Within MACE-MPA-0 (machine-learned potential), CoZnTe2 [P3m1] is found to have a bulk modulus of 39 GPa.
Within GGA-PBE, ordered Sn0.5Ge0.5 [P63mc] is found to have a formation energy of 0.04 eV/atom.
Within revPBE, a sheet of Ti2Sn2MoSe10 is found to have a calculated band gap of 0.00 eV.
Within PET-OMat-S (machine-learned potential), Ge2Si3C5 [P3m1] (+1.5% biaxial strain in the (0001) plane) is found to have a volume of 11.5 Å³/atom.
V2O5 [P-1] (+3% biaxial strain in the (100) plane) was studied in PBE+D3(BJ) (remark: doubtful), where its hole mass (harmonic mean over directions) equals 2.010 m_e.
RuAl2 [I4/mmm] (at 4 GPa) was studied in GGA-PBEsol (remark: without LO-TO splitting), where its highest zone-center phonon equals 468 cm-1.
Within LDA, Ba2CoNbO6 [P4/mmm] (remark: doubtful) is found to have a spin polarisation near the Fermi level of -58.41 %.
Within optB88-vdW, TiSe2 [Pa-3] (at 2 GPa) is found to have a volume of 20.8 Å³/atom. Measurements on TiSe2 (P-3m1) at ambient pressure find a volume of 21.80 Å³/atom (diffraction).
CuInC2O6 [R-3] (+1.5% biaxial strain in the (0001) plane) was studied in GGA-PBE, where its strain normal to the (0001) plane equals -1.687 %.
Within SCAN, Si11C [Pm] (-0.5% biaxial strain in the (001) plane) is found to have a density of states within about 0.4 eV of the Fermi level of 0.044 states/eV per atom.
Within rSCAN, ordered W0.4Mo0.6 [R-3m] is found to have a volume of 16.2 Å³/atom.
Within GGA-PBEsol, Ti2MnCo [P4/mmm] is found to have a volume of 12.6 Å³/atom.
AgAl3 [P-6m2] was studied in WC (remark: doubtful), where its density of states within about 0.2 eV of the Fermi level equals 0.434 states/eV per atom and its mean Fermi velocity equals 8.139 10⁵ m/s.
GaAl5N4As2 [P3m1] (+3% biaxial strain in the (0001) plane, other dimensions held) was studied in r²SCAN, where its density of states within about 0.4 eV of the Fermi level equals 0.082 states/eV per atom.
PtNi3AuZn3 [P-4m2] (+1.6% biaxial strain in the (100) plane) was studied in PET-OMat-S (machine-learned potential), where its volume equals 13.5 Å³/atom.
BiSb5Te9 [Cm] (-2.4% biaxial strain in the (001) plane) was studied in PBE+D3(BJ), where its volume equals 31.1 Å³/atom.
Within GGA-PBE, ordered Na0.5Li0.5C [Imm2] (+3% biaxial strain in the (010) plane, other dimensions held) is found to have a mean distance to the nearest neighbour of 1.833 Å.
Within GFN1-xTB (tight binding), In5GaP6 [P3m1] (-1.5% uniaxial strain along [0001]) is found to have a volume of 25.6 Å³/atom.
Within GFN1-xTB (tight binding), In2AlP2As [I-4m2] (remark: without LO-TO splitting) is found to have a highest zone-center phonon of 364 cm-1.
Within GGA-PBEsol, L10 CuNi [P4/mmm] (+2% uniaxial strain along [100]) is found to have a lowest optical phonon at the zone centre (negative if imaginary) of 204.3 cm⁻¹.
W4S7Te [Cm] (-1.6% uniaxial strain along [100]) was studied in HSE06@PBE, where its calculated smallest direct gap equals 1.885 eV.
ordered Sn0.25Si0.25Ge0.5 [P63mc] (+0.8% biaxial strain in the (0001) plane) was studied in GFN1-xTB (tight binding), where its energy relative to the unstrained cell equals 1.127 meV/atom and its mean in-plane stress, positive in tension equals 0.874 GPa.
Within r²SCAN, Ba2WCrO6 [I4/mmm] is found to have a largest spin moment on one atom of 3.570 μB.
Within AM05, Co4InTl [P-6m2] (at 6 GPa) is found to have a density of states within about 0.2 eV of the Fermi level of 1.755 states/eV per atom, a spin polarisation near the Fermi level of -67.09 % and a largest spin moment on one atom of 1.307 μB.
Within r²SCAN, GaTaGe2 [P63mc] is found to have a volume of 19.2 Å³/atom.
Within PET-MAD-S 1.6 (machine-learned potential), TiH2 [Fm-3m] (on the lattice of ZrH2) is found to have a shear modulus (Hill average) of 37.82 GPa, a Young's modulus (Hill average) of 90.35 GPa, an elastic constant C11 of 106.4 GPa, an elastic constant C12 of 20.76 GPa, an elastic constant C44 of 34.82 GPa and a Poisson's ratio (Hill average) of 0.195.
Within optB86b-vdW, ordered GaTe0.5Se0.5 [P-6m2] (at 2 GPa) is found to have a calculated band gap of 0.19 eV. Experiment gives GaTe0.5Se0.5 (alloy, monoclinic, C2/m) a band gap of 1.8 eV (nanostructure, photoluminescence).
Within GGA-PBEsol, LiNiO2 [P4/mmm] is found to have an elastic Debye temperature of 732.7 K.
ordered GaP0.5Sb0.5 [P-4m2] (+3% biaxial strain in the (001) plane, other dimensions held) was studied in HSEsol, where its calculated band gap equals 0.64 eV.
Within GGA-PBE, ordered PtGe0.25Si0.75 [R3m] is found to have a volume of 15.5 Å³/atom.
Within r²SCAN, Mg3Hf2O7 [Cmc21] (+4.5% biaxial strain in the (001) plane) is found to have a longest distance from Hf to its first shell of neighbours of 2.153 Å and a strain normal to the (001) plane of -3.940 %.
wurtzite InN [P63mc] (-1% biaxial strain in the (11-20) plane) was studied in GGA-PBEsol, where its lattice constant a equals 3.521 Å, its lattice constant c equals 5.659 Å, its density equals 6.975 g/cm³, its mean distance to the nearest neighbour equals 2.149 Å, its shortest distance from N to its first shell of neighbours equals 2.149 Å and its longest distance from N to its first shell of neighbours equals 2.157 Å. Measurements on unstrained InN (hexagonal, P63mc) find a density of 6.88 g/cm³ (298 K). Measurements on unstrained InN (wurtzite, P63mc) find a = 3.545, c = 5.703 Å (polycrystal, c-axis oriented).